RbAgTa2O6 [Fm-3m]; r2SCAN meta-GGA; ΔHf -2.52 eV per atom
GaN5S5Cl4 [P1]; r²SCAN+D4; theoretical density 2.26 g/cc; formation energy ΔEcp relative to the most competing phases 321 meV atom⁻¹
Lu2CuAuSe4 [P3m1]; HSE06 hybrid DFT; ΔHf -1.28 eV per atom
K2LiCuF6 [Fm-3m]; derived from harmonic phonons (r²SCAN, with PBEsol's Born charges); harmonic vibrational heat capacity per unit volume at 298 K calculated with r2SCAN 2.92 MJ/(m³·K)
Tl3CuSn2S6 [P6_3]; r2SCAN meta-GGA; theoretical density 6.39 g/cc; formation energy ΔEcp relative to the most competing phases 37 meV atom⁻¹; E_coh 3.32 eV per atom
Y2Mo3Sn4 [Immm]; GGA-PBEsol; net transport spin polarization along the majority-spin direction 0.0 %
marcasite iron ditelluride [Pnnm], temperature: 300; Boltzmann equation in PET-MAD, on a structure that the potential relaxed and DFT didn't; mean lattice thermal conductivity κL at room temperature (BTE, machine learning potential) 16.48 W m⁻¹ K⁻¹; phonon thermal conductivity in the direction of highest conductivity at room temperature from Boltzmann transport calculations with an ML potential 17.11 W m⁻¹ K⁻¹; min. principal κL (300 K, BTE, MLIP) 16.03 W m⁻¹ K⁻¹; anisotropy factor κ_lat(max)/κ_lat(min) at room temperature from the BTE with MLIP force constants 1.07; direction-averaged LTC in the isotopically pure limit at room temperature (MLP-based phonon BTE) 17.57 W m⁻¹ K⁻¹; MLIP-BTE average phonon linewidth normalized by frequency at room temperature 0.5 % [measured: thermal conductivity = 3.36 W/(m K) (polycrystal, 300 K, measured total)]
CsIO2 [Amm2]; DD-r²SCANH with spin-orbit coupling; DD-r2SCANH minimum direct gap minus fundamental gap 1.07 eV
RbRhAs [P4/nmm]; vdW-DF3-opt2; atomic volume 29.5 Å³ per atom
CoAuO2 [P63/mmc]; r²SCAN+U; ΔHf -0.86 eV per atom
Li3TiSbO6 [C2]; r2SCAN meta-GGA; static k value 19.7
Li4Hf16Pd17Sn17 [I-4]; r2SCAN meta-GGA; atomic volume 20.1 Å³ per atom
LaBr4O2(ClO2) [Pc]; r²SCAN+rVV10; theoretical density 4.66 g/cc; formation energy ΔEcp relative to the most competing phases 175 meV atom⁻¹; E_coh 3.21 eV per atom
Rb2TiF6 [P63mc]; r2SCAN meta-GGA (remark: without LO-TO splitting); highest Γ-point phonon frequency 643 1/cm
ThAgSbO [P4/nmm]; HSE06 hybrid DFT; computed minimum direct band gap 0.33 eV
Hf2Zr2CN3 [R-3m]; GGA-PBEsol; theoretical density 10.42 g/cc; density of states at the Fermi energy 0.28 per eV per atom
CdAs2 [I4122]; r²SCAN+rVV10; net spin moment 0.00 μ_B/atom
Y2RuH6 [Fm-3m]; r2SCAN meta-GGA; ω_log (r2SCAN) 18.1 meV; London magnetic penetration depth of the defect-free crystal from r2SCAN 62 nm; r2SCAN superconducting coherence length in the clean limit 232 nm; superconducting gap variation over the Fermi surface (r2SCAN) 52 %; r2SCAN-calculated λ × mean-squared phonon energy 1058 meV²
RuAsP [Pmn21]; r2SCAN meta-GGA; electronic contribution to the dielectric constant 18.72; frequency of the lowest-lying optic mode at the zone centre 139 1/cm; highest Γ-point phonon frequency including LO–TO splitting 466 1/cm
SrWP2 [P31m]; r²SCAN+rVV10; ΔHf -0.57 eV per atom
NaMoO2(AsO4) [Pca2_1]; HSE06 hybrid DFT; computed minimum direct band gap 4.33 eV
RbInAl2Te5 [Cm]; r²SCAN+rVV10; computed band gap 1.08 eV
LiAlMo2O8 [C2]; r2SCAN meta-GGA; theoretical density 2.13 g/cc; formation energy ΔEcp relative to the most competing phases 52 meV atom⁻¹; E_coh 5.63 eV per atom [measured: LiAlMo2O8 (P-1): density = 3.81 g/cm³ (single crystal, X-ray density, X-ray diffraction)]
CuPSe3 [R-3]; r2SCAN meta-GGA; ΔHf -0.13 eV per atom
Ga2Se2S [Cc]; HSE06 hybrid DFT; computed band gap 2.72 eV
PbBi2CdO6 [R-3]; vdW-DF3-opt2; ΔHf -1.17 eV per atom
K2NaGaP2 [Ibam]; r²SCAN, of the electrons alone; index of refraction 2.402
Li4CdAs2 [R3m]; r²SCAN+rVV10; formation energy ΔEcp relative to the most competing phases 2 meV atom⁻¹
KNa2Bi3 [Pmmm]; r²SCAN+rVV10, for the best-conducting or the mean polarisation; lowest plasmon energy for the most conductive or the average polarisation 3.69 eV
Li2NiO3 [C2/m]; r²SCAN+U; ΔHf -1.60 eV per atom
PtS2 [P63mc]; r²SCAN+rVV10; atomic volume 19.3 Å³ per atom [measured: PtS2 (P-3m1): volume = 18.26 Å³/atom (diffraction)]
CaZn2P2 [P-3m1]; r²SCAN, of the electrons alone; index of refraction 3.107; birefringence magnitude 0.066